First-principles data

With HSE06@PBE, we obtain for Na₂H₂OS in Pm, monoclinic a calculated lowest direct band-gap energy E_dir of 4.500 eV.
Calculations on the cesium rubidium chloride CsRbCl₂ in P3̄m1, trigonal (under biaxial strain of +1% in the (0001) plane) with PBE0 yield a calculated lowest direct band-gap energy E_dir of 6.968 eV.
Calculations on HfZr₂SiO₈ in C2/m, monoclinic with GW (G0W0@PBE) yield a calculated lowest direct band-gap energy E_dir of 4.117 eV.
Calculations on cubic BaZrO₃ with revPBE yield a calculated lowest direct band-gap energy E_dir of 3.360 eV. In the lab, BaZrO3 (Pm-3m) shows a smallest direct gap of 4.86 eV (cubic perovskite, UV-visible transmittance).